Simulation summary

According to PET-OMAD-S (machine-learned potential), YZnCuSi2 in I-4m2 (remark: without LO-TO splitting) has a highest zone-center phonon frequency of 451 cm-1.
At the r2SCAN level, RbLi2SbBr6 in R-3 (-0.8% biaxial strain in the (0001) plane) (remark: without LO-TO splitting) shows a highest zone-center phonon frequency of 265 cm-1.
At the SevenNet-0 (machine-learned potential) level, BaZn2AlSn in I4mm (remark: doubtful: it relaxed to a cell whose proportions differ from the given one's by over 8%; without LO-TO splitting) shows a highest zone-center phonon frequency of 204 cm-1.
According to PBEsol, CaIn4Zn2 in I4/mmm (remark: without LO-TO splitting) has a highest zone-center phonon frequency of 219 cm-1.
According to PBEsol, AgCuHgSnS4 in I-4 (+1% equibiaxial strain in (100)) (remark: without LO-TO splitting) has a highest zone-center phonon frequency of 327 cm-1.
According to HSE06, NiPdAg4 in Pmmm (same cell size and shape as PtPdAg4) (remark: without LO-TO splitting) has a highest zone-center phonon frequency of 162 cm-1.
At the rVV10 level, rhombohedral Bi2Se3 (uniaxial [11-20] strain of +2.4%, laterally clamped) (remark: without LO-TO splitting) shows a highest zone-center phonon frequency of 164 cm-1. Experiment gives unstrained Bi2Se3 (rhombohedral alpha, R-3m) a highest zone-centre phonon of 172 cm⁻¹ (single crystal, Raman spectroscopy).
At the SevenNet-0 (machine-learned potential) level, SnPbGe3Si3 in Pm (remark: without LO-TO splitting) shows a highest zone-center phonon frequency of 338 cm-1.
According to PBEsol, Sr4ZnCdBi4 in Cm (+2.4% biaxial strain in the (001) plane) (remark: without LO-TO splitting) has a highest zone-center phonon frequency of 153 cm-1.
At the LDA level, VCoSb in F-43m (at 2.5 GPa) (remark: without LO-TO splitting) shows a highest zone-center phonon frequency of 270 cm-1.
According to r2SCAN, TiCu2Al in Fm-3m (-0.8% biaxial strain in the (001) plane) (remark: without LO-TO splitting) has a highest zone-center phonon frequency of 304 cm-1.
At the PET-OMat-S (machine-learned potential) level, rock-salt BP (remark: without LO-TO splitting) shows a highest zone-center phonon frequency of 248 cm-1. Experimentally, BP (zinc blende, F-43m) has a highest zone-centre phonon of 794 cm⁻¹ (300 K, Raman scattering).